Computed values

NbW3CN3 (space group Cm) was studied in GGA-PBEsol, where its volume per atom equals 10.3 Å3/atom.
Within PET-OMAD-S (machine-learned potential), Al5InN6 (space group P31m) (-3% biaxial strain in the (0001) plane) is found to have a volume per atom of 10.7 Å3/atom.
InGa2P3 (space group R3) was studied in MACE-MPA-0 (machine-learned potential), where its volume per atom equals 22.8 Å3/atom.
When VH2 (Fm-3m) is measured, the volume is 6.49 Å³/atom (diffraction). γ-VH2 (space group Fm-3m) was studied in r2SCAN meta-GGA, where its volume per atom equals 6.1 Å3/atom.